formula, symmetry, system, method, remark, result, measured
MoSeTe, -, "two-dimensional (2D) nanosheet, strained +0.75% along both in-plane axes", LDA, doubtful, ionization potential 5.14 eV, -
B4 magnesium oxide, -, -, GW (G₀W₀@LDA), -, calculated band gap 6.12 eV, MgO (Fm-3m): band gap = 7.83 eV
TiSn3S8, #166, lattice parameters set to HfSn3S8 values, PW91, -, calculated band gap 0.46 eV, -
L12 NbRu3, #221, -2.4% biaxial (001) strain at constant perpendicular cell length, r2SCAN, -, lowest optical phonon at the zone centre (negative if imaginary) 155.5 cm⁻¹, -
WNbAl10, #149, [0001] axis strained uniaxially by -3%, vdW-DF, -, calculated band gap 0.00 eV, -
LuScSi2O7, C2, +2.4% biaxial strain in the (100) plane, PBEsol, -, electron effective mass 2.23 m_e, -
GaB5N4As2, #156, -, LDA, doubtful: it includes the strain energy of another functional's geometry, formation energy -0.61 eV/atom, -
Tl2SnCl6 (thallium hexachlorostannate), #225, -, PBE, -, electron effective mass 0.55 m_e, -
cubic trivanadium silicide, -, (001)-plane biaxial strain: +3%, LDA, -, calculated band gap 0.00 eV, "unstrained V3Si (Pm-3n): band gap = 0 eV (a metal, no gap)"
TiSiC2, R3m, -1.6% uniaxial strain along [0001], PBEsol, -, volume 11.5 Å³/atom, -
In3PSb2, I4/mmm, +1.6% uniaxial strain along [100], r2SCAN, -, lattice constant c 17.71 Å; density 6.578 g/cm³; mean distance to the nearest neighbour 2.831 Å; shortest distance from Sb to its first shell of neighbours 2.975 Å; longest distance from Sb to its first shell of neighbours 3.190 Å; mean transverse strain -0.542 %, -
ordered SrZr0.5Ti0.5O3, #225, -, PBE, -, formation energy -3.22 eV/atom, -
ordered ZnS0.75Se0.25, #156, 4.5 GPa, PBEsol, -, lattice constant a 3.766 Å; lattice constant c 12.36 Å; density 4.778 g/cm³; mean distance to the nearest neighbour 2.294 Å; shortest distance from S to its first shell of neighbours 2.274 Å; longest distance from S to its first shell of neighbours 2.296 Å, -
Ca4BiAs, #107, -, PBEsol, -, calculated band gap 0.00 eV, -
SnSi5Ge6, #5, (010)-plane biaxial strain: -2%, PBEsol, doubtful: the gap is so narrow that the bands may be inverted, hole mass (harmonic mean over directions) 0.136 m_e, -
ordered Hf0.75Zr0.25Se2, #12, (100)-plane biaxial strain: -1%, PBE, -, hole mass (harmonic mean over directions) 0.242 m_e, -
Al3B5As8, Pm, at 4 GPa, rev-vdW-DF2, -, longest distance from B to its first shell of neighbours 2.148 Å; change in volume -6.003 %, -
Ga3ScO6, R-3, R-3 order with 29% unlike pairs, r2SCAN+D3(BJ), -, volume 10.1 Å³/atom, -
Na6CTe, #187, -, PET-OMat-S (machine-learned potential), -, volume 26.0 Å³/atom, -
BaPdZnAs2, #12, -, PET-OMAD-S (machine-learned potential), -, bulk modulus 58 GPa, -
Tm2Os2FeSi10, #127, -, PBE, -, formation energy -0.20 eV/atom, -
TiSnSe2Te2, -, sheet, PBEsol, -, density of states within about 0.2 eV of the Fermi level 0.330 states/eV per atom, -
ReSTe, #187, 2 GPa, PBE+D3(BJ), -, volume 19.4 Å³/atom, "ReSTe (F-43m) at ambient pressure: volume = 21.11 Å³/atom (296 K, diffraction)"
CdHgZn2S4, P3m1, -, PBE, -, electron effective mass 0.10 m_e, -
wurtzite zinc sulphide, #186, [0001] axis strained uniaxially by -0.5%, PBE, -, lattice constant a 3.851 Å; lattice constant c 6.276 Å; density 4.015 g/cm³; mean distance to the nearest neighbour 2.356 Å; shortest distance from Zn to its first shell of neighbours 2.356 Å; longest distance from Zn to its first shell of neighbours 2.357 Å, "unstrained ZnS (wurtzite 2H, P63mc): density = 4.09 g/cm³ (X-ray density); unstrained ZnS (wurtzite, P63mc): a = 3.82, c = 6.238 Å"
TaNb2Ru9, #164, -, PBEsol, -, density of states within about 0.4 eV of the Fermi level 1.099 states/eV per atom, -
Y2ScAlO6, #123, lattice parameters set to La2ScAlO6 values, r2SCAN, doubtful, hole mass (harmonic mean over directions) 1.090 m_e, -
Pb2HfRuO6, #12, -, SevenNet-l3i5 (machine-learned potential), -, volume 13.4 Å³/atom, -
GeSi2, P-3m1, +2% biaxial strain in the (0001) plane, PBEsol, -, "hole mass (harmonic mean over directions) 0.230 m_e; energy relative to the unstrained cell 10.03 meV/atom; mean in-plane stress, positive in tension 3.789 GPa", -
MoSi, #65, -, PBE, -, formation energy -0.04 eV/atom, -
InAlAsN, #25, -, PBE+D3, "doubtful: the k-mesh, or the interpolation on it, may be too coarse", density of states within about 0.2 eV of the Fermi level 0.272 states/eV per atom, -
ordered Sn0.5Si0.5O2, #82, -, r2SCAN, -, calculated band gap 3.73 eV, -